r2SCAN+D3(BJ) predicts that Ba2AuP (space group Fm-3m) has a calculated E_g^dir of 1.142 eV.
HSE06 gives AcNaPH (space group P4/nmm) a calculated E_g^dir of 1.750 eV.
mBJ gives PbSnHfBa3O9 (space group P3m1) a calculated E_g^dir of 2.887 eV.
HSE06 predicts that wurtzite ZnTe (space group P63mc) (+1.12% shear strain between [0001] and [1-100]) has a calculated E_g^dir of 2.263 eV. As measured, ZnTe (P63mc) has a band gap of 2.3 eV (nanostructure, micro-photoluminescence of single nanowires at room temperature).
PBEsol gives HfZnO3 (space group R3c) (+1.5% uniaxial strain along [1-100]) a calculated E_g^dir of 3.466 eV.
DD-r2SCANH gives wurtzite AlN a calculated E_g^dir of 6.670 eV. As measured, it has a band gap of 6.2 eV (wurtzite, 300 K, direct).
HSE06 predicts that ordered CdBeS1.5Se0.5 (space group Amm2) (at 2.5 GPa) has a calculated E_g^dir of 2.598 eV.
r2SCAN+rVV10 predicts that Sc4YN5 (space group I4/m) has a calculated E_g^dir of 1.005 eV.